With HSE06 hybrid DFT, we obtain for ScRuCo2C (scandium ruthenium cobalt carbide) in P4/mmm (biaxially strained by -2% in the (001) plane) a total magnetic moment per atom of 0.47 μB per atom. Calculations on Na3AlAsP in C2/m with vdW-DF-C09 yield a formation energy from the elements of -0.54 eV atom⁻¹. Calculations on Si2Al in P4/mmm with SOGGA yield an atomic volume of 15.1 Å3/atom. With rigid-ion Morse (force field), we obtain for Zn3MgSi2O8 in Cm (remark: doubtful: the cell and its end members may not have kept one structure) a mixing enthalpy with respect to Cmc21 Mg2SiO4 and Cmc21 Zn2SiO4 of 5.644 meV atom⁻¹. Calculations on Na2YbCl4 (sodium ytterbium chloride) in I4/mmm with HSE06 hybrid DFT yield a computed minimum direct band gap of 1.967 eV. Calculations on Ca3GaO (calcium gallium oxide) in Pm-3m (biaxially strained by +0.8% in the (001) plane) with DFT (PBEsol) (remark: doubtful: the k-mesh, or the interpolation on it, may be too coarse; without LO-TO splitting) yield a highest-frequency Γ mode without LO–TO splitting of 313 1/cm. Calculations on Sr2SbI in R-3m with r2SCAN meta-GGA yield a computed VBM–CBM gap of 1.50 eV. Calculations on CsBrCl2 in R-3m with HSE06 hybrid DFT yield a bulk modulus of 10 GPa. Calculations on LaPdSi in P63/mmc with DFT (PBEsol) yield a ρλ figure of merit for basal-plane transport of 9.525 10⁻¹⁶ Ω m², a ρλ along the c-axis of 25.73 10⁻¹⁶ Ω m², a Poisson's ratio νH in the Hill approximation of 0.358, an isotropic aggregate VP of 4.501 km s⁻¹, a S-wave velocity of the polycrystalline material of 2.119 km s⁻¹ and a ΘD (elastic) of 254.4 K. With GAM, we obtain for CsNbCl6 (cesium niobium chloride) in R-3 (at p = 8 GPa) a static dielectric constant ε0 of 8.4. Calculations on Bi2Ca3Ba3SbH3 in R32 (at p = 4 GPa) with HSE06 hybrid DFT yield a min. optical phonon freq. at Γ (imag. as negative) of 44.99 1/cm. Calculations on BeZnSe2 (beryllium zinc selenide) in P-4m2 with PBEsol on HSE06 bands + SOC (remark: doubtful) yield a spherically averaged electron mobility μn (300 K) of 345.2 cm²/(V s), a 300 K electron mobility parallel to the basal plane of 400.2 cm²/(V s), a c-axis electron mobility at 300 K of 235.3 cm²/(V s), a μn (∥ stress, 300 K) of 235.3 cm²/(V s), an average electron mobility perpendicular to the stress at 300 K of 400.2 cm²/(V s) and a μp at 300 K (isotropic average) of 126.4 cm²/(V s). With r²SCAN-L, we obtain for the Pt-Cu compound Pt2Cu in P6_3/mmc an atomic volume of 14.6 Å3/atom. With DFT (PBEsol), we obtain for low cristobalite (SiO2) an atomic volume of 14.9 Å3/atom. As measured, it has a volume of 14.11 Å³/atom (10 K, diffraction). With r2SCAN meta-GGA, we obtain for rutile-type IrO2 (uniaxial strain ε = +1% along [110]) a mean strain normal to the load axis of -0.166 %. With PET-OMAD-S (machine-learned potential), we obtain for Tl3AgP2Se2 in P-4m2 a c44 of 26.89 GPa, a Poisson's ratio νH in the Hill approximation of 0.325, an isotropic aggregate VP of 3.348 km s⁻¹, a S-wave velocity of the polycrystalline material of 1.704 km s⁻¹ and a ΘD (elastic) of 187.7 K. Calculations on CdB2GeO6 in R-3 with SCAN+rVV10 yield an atomic volume of 9.6 Å3/atom. With PBEsol+DMFT, we obtain for the Ta-Nb-Au compound TaNbAu in P4/nmm a largest lasting magnetic moment of any d shell in the paramagnetic regime of 0.083 Bohr magnetons, a largest instantaneous d-shell moment m_inst of 1.719 Bohr magnetons and a QP mass enhancement of 1.035. Calculations on the Sc-Zr-Ru-Fe compound ScZrRuFe in F-43m (biaxially strained by -0.75% in the (001) plane) with r2SCAN meta-GGA yield a calculated density of 7.654 g cm⁻³, an average nearest-neighbor distance of 2.744 angstrom, a shortest Sc nearest-neighbour distance of 2.744 angstrom, a largest Sc–ligand distance in the first coordination shell of 2.744 angstrom and a strain along the (001) plane normal of 0.433 %. Calculations on CsRbTe (cesium rubidium telluride) in F-43m with r2SCAN meta-GGA yield an energy difference ΔE with respect to the P4/nmm phase of 8.51 meV atom⁻¹. Calculations on the Mo-Ni-Zn compound MoNi3Zn2 in P4/mmm with r2SCAN meta-GGA yield a ρλ along the c-axis of 11.58 10⁻¹⁶ Ω m². Calculations on NiPdAg4 in Pmmm with r2SCAN meta-GGA yield a min. optical phonon freq. at Γ (imag. as negative) of 53.44 1/cm. Calculations on Mg3ZnTe4 (magnesium zinc telluride) in P-43m (biaxially strained by +1.5% in the (111) plane) with WC yield an atomic volume of 32.6 Å3/atom. Calculations on Lu2C3N6 in R-3c (uniaxial strain ε = +1.6% along [1-100]) with r2SCAN meta-GGA yield an atomic volume of 15.3 Å3/atom. When unstrained Lu2C3N6 (R-3c) is measured, the volume is 15.13 Å³/atom (293 K, diffraction).